compound & space group & case & functional & result & measured \\
\hline
Zr$_{2}$N$_{2}$S & P6$_{3}$/mmc & +3% axial strain along [1-100] at fixed cross-section & r2SCAN & static dielectric constant 22.9 & - \\
SbNbO$_{4}$ & Pnna & - & PBEsol & calculated band gap 2.49 eV & SbNbO4 (Pna21): band gap = 3.1 eV (powder) \\
β-CuCl & - & - & PBE & lowest optical phonon at the zone centre (negative if imaginary) 35.45 cm⁻¹ & - \\
Al & - & - & PBE & volume 16.5 Å³/atom & volume = 16.41 Å³/atom (diffraction) \\
ordered CdSe$_{0.5}$Te$_{0.5}$ & P-4m2 & - & r2SCAN & density 5.598 g/cm³; mean distance to the nearest neighbour 2.719 Å; lattice constant a 4.497 Å; lattice constant c 6.327 Å; shortest distance from Cd to another atom 2.687 Å & - \\
TaSSe & P6$_{3}$mc & - & PBE+D3(BJ) & bulk modulus 55 GPa & - \\
moissanite-6H (SiC) & - & relaxed from P63mc polymorph 2 & GW (G0W0 from PBE) & calculated band gap 2.87 eV & band gap = 2.86 eV (α (mainly 6H), 298 K) \\
ordered Ge$_{0.5}$Sn$_{0.5}$O & P4mm & using the CdSnO$_{2}$ cell parameters & r²SCAN+rVV10 & hole mass (harmonic mean over directions) 1.101 m_e & - \\
ordered W$_{0.5}$Mo$_{0.5}$SeTe & P-6m2 & - & HSE06 & calculated smallest direct gap 0.716 eV & - \\
ordered Zr$_{0.4}$Ti$_{0.6}$N & R-3m & -2% uniaxial strain parallel to [1-100] & PET-OMat-S (machine-learned potential) & energy relative to the unstrained cell 4.311 meV/atom; uniaxial stress, positive in tension -6.487 GPa & - \\
Ti$_{4}$MgCoO$_{8}$ & F-43m & - & WC & magnetic moment 0.00 μB/atom & - \\
GaSc2AlN4 & P2/m & - & r2SCAN & elastic Debye temperature 808.6 K & - \\
CsCl-type TiNi & - & - & r2SCAN & formation energy -0.33 eV/atom & formation enthalpy = -68 kJ/mol, or -0.35 eV/atom (B2) \\
GaInZn$_{3}$O$_{6}$ & R3m & +3.6% biaxial strain parallel to (0001) & LDA & volume 11.9 Å³/atom & - \\
Fe3PtPdNi & Amm2 & - & SevenNet-0 (machine-learned potential) & volume 13.1 Å³/atom & - \\
CdHgSe2 & P-4m2 & +1% biaxial strain in the (001) plane & Stillinger-Weber (force field) & volume 28.2 Å³/atom & - \\